Calculated properties

* SrAuZn3 (space group Fmm2): DFT (LDA) density of states within about 0.4 eV of the Fermi energy 0.477 states/eV per atom
* tetragonal NbRhCo2 (space group P4/mmm): DFT-PBEsol atomic volume 12 A^3/atom
* hexagonal TiIrGe (space group P-6m2), ε_[0001] = +1.5%, uniaxial: DFT-PBEsol atomic volume 15 A^3/atom
* orthorhombic Zr2VAlN2 (space group Imm2): DFT-PBEsol (remark: doubtful: the average over energy may be far from the value at the Fermi level itself, and can even change the other way) density of states within about 0.2 eV of the Fermi energy 0.643 states/eV per atom
* tetragonal TaCu2Al (space group P4/mmm): SG4 wavenumber of the lowest-lying optical phonon at the Brillouin zone centre (negative if imaginary) 131.4 cm⁻¹
* TaNb3Ni2 (space group Amm2): DFT-HSE06 formation enthalpy -0.1 eV per atom
* hcp Cd: DFT-PBEsol wavenumber of the lowest-lying optical phonon at the Brillouin zone centre (negative if imaginary) 37.98 cm⁻¹
* hexagonal AuInBi (space group P63mc): DFT-r2SCAN formation enthalpy -0.1 eV per atom
* hexagonal ordered Cs0.5Na0.5LaO2 (space group P-6m2): DFT-PBEsol static εr 22
* hexagonal BaCuAs (space group P-6m2), lattice fixed to that of BaCuP: DFT (LDA) (remark: without LO-TO splitting) ω_max(Γ) 243 cm⁻¹
* PbSnO3 (space group R-3): PET-OMAD-S (machine-learned potential) (remark: doubtful: it relaxed to a cell whose proportions differ from the given one's by over 8%) atomic volume 16 A^3/atom [measured: PbSnO3 (Fd-3m): volume 15.39 Å³/atom (diffraction)]
* cubic V3In (space group Pm-3n): MACE-MPA-0 (machine-learned potential) (remark: doubtful: the cell is unstable against strain in DFT) polycrystalline shear modulus in the Voigt-Reuss-Hill approximation 31.74 GPa, Young's modulus E in the Hill approximation 88.94 GPa, elastic modulus C11 187.4 GPa, elastic modulus C12 131.4 GPa, elastic modulus C44 34.51 GPa, Hill-averaged Poisson ratio 0.401
* tetragonal TiMnGa (space group I4mm): DFT-HSE06 θD from elastic constants 527.4 K
* tetragonal LuLi5F8 (space group I-4m2): DFT-HSE06 wavenumber of the lowest-lying optical phonon at the Brillouin zone centre (negative if imaginary) 51.76 cm⁻¹
* monoclinic Ca2Mg3Pd2 (space group C2/m), biaxially strained by +2% in the (001) plane, cell otherwise fixed: DFT-r2SCAN avg. NN distance rNN 2.854 Å, minimum first-shell coordination distance d_min of Ca 3.062 Å, distance from Ca to its farthest first-shell neighbor 3.810 Å
* monoclinic HfSnSe3S (space group Cm): r2SCAN+D3(BJ) volumetric mass density 6.203 g/cm3, avg. NN distance rNN 2.625 Å, lattice parameter a 25.70 Å, lattice constant b 3.755 Å, lattice constant c 6.491 Å, lattice angle β of the conventional cell 104.5 deg
* trigonal Ca2CdTe3 (space group P-3m1): DFT-PBEsol computed band gap 1.1 eV
* rhombohedral Ba2AuN (space group R-3m): HLE16 (remark: doubtful) harmonic average of the effective mass of holes over crystal directions 0.772 m_0
* hexagonal NaBeP (space group P63/mmc): DFT-r2SCAN computed smallest direct gap 2.309 eV
* cubic Cs2KMoCl6 (space group Fm-3m): PBEsol+DMFT largest screened d-shell local moment in the paramagnetic phase 2.818 μ_B, largest equal-time local magnetic moment of any d shell 3.002 μ_B
* trigonal SrYPt2Ga2 (space group P-3m1): DFT-HSE06 density of states within about 0.2 eV of the Fermi energy 0.440 states/eV per atom
* tetragonal In2AlNSb2 (space group I-4m2): PET-OMAD-S (machine-learned potential) atomic volume 25 A^3/atom
* Ruddlesden-Popper Ba2ZrO4 (space group I4/mmm), [110], [001] shear strain component = +4.5%: PET-OMAD-S (machine-learned potential) total energy per atom referenced to zero strain 4.722 meV atom⁻¹, shear component of the stress tensor 2.028 GPa
* hexagonal Na2LiSb (space group P63/mmc): PET-OMat-S (machine-learned potential) formation enthalpy -0.5 eV per atom
* cubic MnRhPtSn (space group F-43m): PET-OMat-S (machine-learned potential) (remark: without LO-TO splitting) ω_max(Γ) 179 cm⁻¹
* beta-white P, under an applied pressure of 1.5 GPa: HSE06+D3(BJ) computed band gap 2.7 eV [measured: P (fibrous red phosphorus, P-1) at ambient pressure: band gap 1.9 eV]
* rhombohedral InGa4P2Bi3 (space group R3m): PET-MAD-S 1.6 (machine-learned potential) polycrystalline shear modulus in the Voigt-Reuss-Hill approximation 28.08 GPa, Young's modulus E in the Hill approximation 70.85 GPa, elastic modulus C11 88.92 GPa, elastic modulus C12 30.74 GPa, elastic modulus C13 26.32 GPa, elastic modulus C33 101.4 GPa
* Mg2GeSn (space group I4/mmm): DFT-PBEsol atomic volume 21 A^3/atom
* orthorhombic ordered Ga0.75Al0.25As0.5Sb0.5 (space group Pmm2), (100)-plane biaxial strain: -0.8%: TPSSh computed band gap 0.8 eV
* orthorhombic Co2PtNiAlSi (space group I212121): DFT-r2SCAN atomic volume 13 A^3/atom
* orthorhombic Ag2B (space group Pnnm): PET-OMat-S (machine-learned potential) formation enthalpy 0.8 eV per atom
* trigonal Ti3Nb3Al2C4 (space group P3m1): DFT-PBEsol formation enthalpy -0.8 eV per atom